DFT results

1. Y3Zr2Sb3 [P63/mcm]: r²SCAN+rVV10 atomic volume 25.0 Å^3/atom
2. LiBaAcO3 [Cmcm]: DFT-r2SCAN atomic volume 17.5 Å^3/atom
3. CaPd2P [Pnma]: DFT-r2SCAN atomic volume 17.3 Å^3/atom
4. HoN3Y2 [P-3m1]: DFT-r2SCAN atomic volume 14.5 Å^3/atom
5. IrNbTa6 [Cmmm]: DFT-r2SCAN atomic volume 17.3 Å^3/atom
6. Cd2F7Tl3 [I4/mmm]: DFT-r2SCAN atomic volume 18.1 Å^3/atom
7. elemental manganese [Cmcm]: DFT-r2SCAN atomic volume 15.0 Å^3/atom [experiment: Mn (I-43m): volume = 12.21 Å³/atom (298 K, diffraction)]
8. Al3MnSi2Y3 [P-62m]: DFT-r2SCAN atomic volume 19.4 Å^3/atom